NbMo5N6 [C2/m] (+1.5% uniaxial strain along [001]) was studied in GGA-PBEsol, where its density of electronic states g(E) within roughly 0.4 eV on either side of the Fermi level equals 0.444 states/eV per atom, its elastic strain energy equals 4.416 meV per atom and its uniaxial stress (tension positive) equals 9.460 GPa.
Within r²SCAN, C14 ScFe2 [P63/mmc] is found to have a density of electronic states g(E) within roughly 0.4 eV on either side of the Fermi level of 0.568 states/eV per atom, a spin polarization P close to the Fermi level of -20.04 % and a maximum local spin moment of 2.202 μB.
Within r²SCAN, WHf2SiO8 [P3m1] (at 8 GPa) is found to have a density of electronic states g(E) within roughly 0.4 eV on either side of the Fermi level of 0.351 states/eV per atom.
Within GGA-PBE, Ti2NbHfO8 [P-4m2] (remark: doubtful) is found to have a density of electronic states g(E) within roughly 0.4 eV on either side of the Fermi level of 0.339 states/eV per atom and a spin polarization P close to the Fermi level of 68.25 %.
Within GGA-PBE, an ultrathin sheet of vanadium(IV) telluride is found to have a density of electronic states g(E) within roughly 0.4 eV on either side of the Fermi level of 0.740 states/eV per atom, a spin polarization P close to the Fermi level of 70.13 % and a maximum local spin moment of 1.590 μB.
Within LAK, Pt3NiSi4 [Cmc21] (-3% biaxial strain in the (001) plane) is found to have a density of electronic states g(E) within roughly 0.4 eV on either side of the Fermi level of 0.248 states/eV per atom.
Within GGA-PBE, L10 PtFe [P4/mmm] is found to have a density of electronic states g(E) within roughly 0.4 eV on either side of the Fermi level of 1.068 states/eV per atom and a maximum local spin moment of 2.999 μB. When it is measured, the ordered moment is 2.8 μB (for Fe, by neutron diffraction, on a bulk sample).
Fe3MoSr4O12 [P4/mmm] (+3% [100] uniaxial strain, lateral dimensions fixed) was studied in GGA-PBEsol, where its density of electronic states g(E) within roughly 0.4 eV on either side of the Fermi level equals 0.287 states/eV per atom, its spin polarization P close to the Fermi level equals -35.52 %, its maximum local spin moment equals 3.293 μB and its uniaxial stress (tension positive) equals 7.518 GPa.
Zr3HfSe8 [R-3m] (pressure: 7.5 GPa) was studied in rev-vdW-DF2 (remark: doubtful), where its density of electronic states g(E) within roughly 0.4 eV on either side of the Fermi level equals 0.439 states/eV per atom.
IrPt [R-3m] was studied in GGA-PBE, where its density of electronic states g(E) within roughly 0.4 eV on either side of the Fermi level equals 1.254 states/eV per atom.
V2TaHfS8 [P2/m] was studied in r²SCAN (remark: doubtful: the cells may be in different spin or electronic states, so their differences needn't come from the stated change), where its density of electronic states g(E) within roughly 0.4 eV on either side of the Fermi level equals 0.341 states/eV per atom.
Within revPBE, NiMn [P4/mmm] is found to have a density of electronic states g(E) within roughly 0.4 eV on either side of the Fermi level of 0.907 states/eV per atom and a maximum local spin moment of 2.780 μB.
Within GGA-PBEsol, Re2PbO6 [R-3m] (uniaxial strain ε = +2.4% along [0001]) (remark: doubtful) is found to have a density of electronic states g(E) within roughly 0.4 eV on either side of the Fermi level of 0.412 states/eV per atom.
Ta4Ru2C3N3 [P-62m] (-3% biaxial strain in the (10-10) plane) was studied in GGA-PBEsol, where its density of electronic states g(E) within roughly 0.4 eV on either side of the Fermi level equals 0.509 states/eV per atom, its elastic strain energy equals 44.34 meV per atom and its mean in-plane stress σ∥ (positive = tensile) equals -23.24 GPa.
PtMn [P4/mmm] was studied in GGA-PBEsol (remark: doubtful: the run may have ended in a false, metastable or unconverged electronic or spin state), where its density of electronic states g(E) within roughly 0.4 eV on either side of the Fermi level equals 0.591 states/eV per atom and its maximum local spin moment equals 3.445 μB. In experiments on it, the ordered moment is 4.3 μB (for Mn, neutron diffraction).
Within GGA-PBEsol, Co6NbGe3Si3 [P6mm] is found to have a density of electronic states g(E) within roughly 0.4 eV on either side of the Fermi level of 0.680 states/eV per atom.
Hf5S6Se2Te2 [Cm] was studied in PBE+D3(BJ) (remark: doubtful), where its density of electronic states g(E) within roughly 0.4 eV on either side of the Fermi level equals 0.130 states/eV per atom.
Within GGA-PBEsol, L10 GaMn (AFM, alternating (110) planes) is found to have a density of electronic states g(E) within roughly 0.4 eV on either side of the Fermi level of 0.739 states/eV per atom, a maximum local spin moment of 2.704 μB and an energy referenced to the solution from a ferromagnetic initial guess of 109.6 meV per Mn atom.
MoP [P63/mmc] was studied in SCAN, where its density of electronic states g(E) within roughly 0.4 eV on either side of the Fermi level equals 0.409 states/eV per atom.
Within PBE+D3(BJ), WMo2NbS8 [P-6m2] (remark: doubtful) is found to have a density of electronic states g(E) within roughly 0.4 eV on either side of the Fermi level of 0.189 states/eV per atom.
Ga6Ir6Mg [P6/mmm] was studied in GGA-PBEsol, where its density of electronic states g(E) within roughly 0.4 eV on either side of the Fermi level equals 0.629 states/eV per atom.
PdIrMn2 [C2/m] ((001) plane strained biaxially by +1%) was studied in GGA-PBEsol, where its density of electronic states g(E) within roughly 0.4 eV on either side of the Fermi level equals 0.973 states/eV per atom, its maximum local spin moment equals 3.089 μB, its elastic strain energy equals 2.348 meV per atom and its mean in-plane stress σ∥ (positive = tensile) equals 2.811 GPa.
CoIn3 [P42/mnm] was studied in WC, where its density of electronic states g(E) within roughly 0.4 eV on either side of the Fermi level equals 0.496 states/eV per atom.
MoReS2Te2 [Imm2] (+2% biaxial strain in the (010) plane, other dimensions held) was studied in GGA-PBEsol (remark: doubtful), where its density of electronic states g(E) within roughly 0.4 eV on either side of the Fermi level equals 0.408 states/eV per atom.